Dy(IO3)3·2H2O (P-1): calculated and measured properties

### Volume
| source | value | notes |
|---|---|---|
| r2SCAN+rVV10 | 12.25 Å³/atom | calculated |
| expt. | 13.26 Å³/atom | 293 K, diffraction |